DFT results

* La3YO6 [Cm]: PBE V/N 15.9 A^3/atom
* GeSn$_6$C [Pm]: MACE-MPA-0 (machine-learned potential) V/N 28.8 A^3/atom
* MnRh [Pm-3m]: LDA V/N 13.0 A^3/atom [lab value: volume = 14.20 Å³/atom (diffraction)]
* Hf$_2$SnGeO$_8$ [Immm], (100) biaxial strain, ε = +0.5%: PBE V/N 12.1 A^3/atom
* L12 Pt$_3$Al, (001) biaxial strain, ε = +1.6%: MEAM (force field) V/N 14.6 A^3/atom
* VAlO3 [R32], +1% uniaxial strain along [11-20]: MACE-MPA-0 (machine-learned potential) V/N 9.7 A^3/atom
* LiHgB$_2$C$_2$ [P-3m1]: r2SCAN+D3(BJ)-ATM V/N 10.4 A^3/atom
* W$_2$TiGeSi$_5$ [I4mm], (001) biaxial strain, ε = +3%: PET-MAD-S 1.6 (machine-learned potential) V/N 14.4 A^3/atom
* Ge$_3$Si [P-3m1], uniaxial [0001] strain of -0.8%: RPBE V/N 23.5 A^3/atom
* Sr$_2$RuNbO$_6$ [P4/mmm], at p = 4.5 GPa: PBEsol V/N 12.1 A^3/atom
* antiperovskite Sc$_3$InN, (001) biaxial strain, ε = -1%: PET-OMat-S (machine-learned potential) V/N 17.6 A^3/atom [lab value: unstrained Sc3InN (Pm-3m): volume = 17.60 Å³/atom (diffraction)]
* MnGeS2 [Pmmm]: PET-OMat-S (machine-learned potential) V/N 18.6 A^3/atom